First-principles data

Crystal & Space group & Method & Volume per atom [Å^3/atom] & experiment \\
\hline
L12 ZrRh3 & Pm-3m & revTPSS & 15.0 & volume 15.06 Å³/atom (diffraction) \\
cubic Laves phase YbAl2 & - & optB86b-vdW & 19.9 & - \\
Ca2Ta2O7 & C2 & r2SCANh & 12.8 & Ca2Ta2O7 (Fd-3m): volume 12.67 Å³/atom (diffraction) \\
sulvanite-type Cu3NbSe4 & - & r²SCAN & 22.7 & - \\